orthorhombic manganese ditelluride (MnTe<sub>2</sub>) (Cmce) / DFT-LDA / mean atomic volume 23.1 Å³ per atom [experimental value: MnTe2 (Pa-3): volume = 27.89 Å³/atom (diffraction)]
triclinic C<sub>4</sub>H<sub>20</sub>B<sub>4</sub>Cl<sub>2</sub>P<sub>2</sub>O<sub>6</sub> (P-1) / HSE06+D3 (remark: doubtful) / m<sub>e</sub>* 7.42 m₀